DFT results

ZnAl2O4 spinel (Fd-3m, #227) by G0W0 from r²SCAN, before the exciton -> theoretical G0W0 band gap without excitonic effects 7.21 eV
Pt3ZrC32S16F48 (P-1, #2) by r²SCAN+D4 -> crystallographic density Dx 2.85 g/cm3, energy relative to competing phases 244 meV/atom
(111)-oriented fcc Ca surface (Fm-3m, #225) by r²SCAN+rVV10 -> γ_surf 0.57 J/m^2
CrB-type TaB by r²SCAN -> crystallographic density Dx 14.18 g/cm3, E_coh per atom 7.96 eV atom⁻¹, DOS(EF) 0.204 per eV per atom; vs lab value: density 14.28 g/cm³
WGeAs (C2/m, #12) by r²SCAN, for its lowest face -> E_surf 1.10 J/m^2, electron work function 4.92 eV
stannite Cu2CdGeSe4 (I-42m) by HSE06 -> theoretical Eg (direct) 0.85 eV; vs lab value: band gap 1.2 eV (tetragonal stannite, single crystal, 300 K, optical absorption)
(0001)-oriented Ti3C2Sb surface (P63/mmc, #194) by r²SCAN -> γ_surf 0.90 J/m^2
(110)-oriented Cu2ZrSn surface (Fm-3m, #225) by r²SCAN -> γ_surf 0.95 J/m^2